monoclinic lithium carbonate / HSE06@PBE / theoretical largest energy gap near the Fermi level: 7.224 eV / theoretical energy gap between occupied and unoccupied states: 7.224 eV [observed: optical gap = 7.5 eV (roughly, between 7.1 and 7.6 eV by the onset's assumed shape, at 295 K, by reflection electron energy loss spectroscopy)]
Hf2SnSiO8 (space group #119), neutral tin on the hafnium site (8-fold site), 24-atom cell / PBE0@PBE / theoretical largest energy gap near the Fermi level: 4.831 eV / theoretical energy gap between occupied and unoccupied states: 4.831 eV